{"compound": "xenotime-type lutetium phosphate", "observed": "thermal conductivity = 11.97 W/(m K) (polycrystal, 98% dense, 293 K, from thermal diffusivity and specific heat)", "method": "PET-OMAD-S (machine-learned potential)", "isotropic average of the lattice thermal conductivity tensor at 300 K [W/m-K]": 5.338, "κL perpendicular to c at 300 K [W/m-K]": 4.221, "c-axis κ_lat at 300 K [W/m-K]": 7.572, "direction-averaged lattice contribution to the thermal conductivity at 300 K with every element isotopically pure [W/m-K]": 5.350}